compound  symmetry  system  functional  remark  result  measured
ordered In0.5Ga0.5N  P3m1, trigonal  -  HSE  -  theoretical max. energy gap near EF 1.183 eV; theoretical highest occupied to lowest unoccupied eigenvalue gap 1.183 eV  In0.5Ga0.5N (alloy, wurtzite, P63mc): band gap = 1.75 eV (film, 295 K, optical absorption)
PTO  Cmm2, orthorhombic  indium on the titanium site (In_Ti), 25% In-doped, under -0.5% (110) epitaxial strain  GGA-PBEsol  -  theoretical max. energy gap near EF 1.819 eV; theoretical highest occupied to lowest unoccupied eigenvalue gap 0.000 eV  -
HfSiO4  Cmmm  P substituting for O (next to 1 Si), 25% P  HSE06+D3(BJ)-ATM  doubtful  theoretical max. energy gap near EF 0.705 eV  undoped HfSiO4 (amorphous): band gap = 6.0 eV
chalcopyrite magnesium silicon arsenide  -  neutral lithium interstitial defect (Li_i), supercell of 32 atoms  r²SCAN  -  theoretical max. energy gap near EF 1.440 eV; theoretical highest occupied to lowest unoccupied eigenvalue gap 0.000 eV  undoped MgSiAs2 (I-42d): band gap = 1.83 eV
ordered LiTa0.5Nb0.5S3  R3, rhombohedral  -  GGA-PBEsol  -  theoretical max. energy gap near EF 0.946 eV; theoretical highest occupied to lowest unoccupied eigenvalue gap 0.946 eV  -
ordered LiGa0.5Al0.5O2  C2/m, monoclinic  -  GGA-PBEsol  -  theoretical max. energy gap near EF 4.764 eV; theoretical highest occupied to lowest unoccupied eigenvalue gap 4.764 eV  -
dipotassium tungstate  C2/m, monoclinic  neutral missing tungsten atom (v_W), supercell of 28 atoms  GGA-PBE  -  theoretical max. energy gap near EF 2.121 eV; theoretical highest occupied to lowest unoccupied eigenvalue gap 2.121 eV  -
normal spinel zinc orthostannate  -  nitrogen on the oxygen site (N_O), N doping level: 12.5%  RPBE+D3  -  theoretical max. energy gap near EF 0.364 eV; theoretical highest occupied to lowest unoccupied eigenvalue gap 0.000 eV  -
LuH3O3  P63  La substituting for Lu, 1 in 4  WC  -  theoretical max. energy gap near EF 3.803 eV; theoretical highest occupied to lowest unoccupied eigenvalue gap 3.803 eV  -
GaAlO3  P1  neutral O vacancy (site 3 of 6), 30-atom cell  HSE06@PBE  -  theoretical max. energy gap near EF 4.254 eV; theoretical highest occupied to lowest unoccupied eigenvalue gap 4.254 eV  GaAlO3 (alloy, R-3c): band gap = 6.45 eV (film, XPS energy-loss onset)
Al3InPAs3  Pm  Zn substituting for Al (next to 4 As), 1 in 12  r2SCAN+rVV10  -  theoretical max. energy gap near EF 1.519 eV; theoretical highest occupied to lowest unoccupied eigenvalue gap 0.000 eV  -
FLaTe  P4/nmm, tetragonal  antimony on the tellurium site (Sb_Te), sublattice concentration 1/8  GGA-PBE  -  theoretical max. energy gap near EF 0.322 eV; theoretical highest occupied to lowest unoccupied eigenvalue gap 0.000 eV  -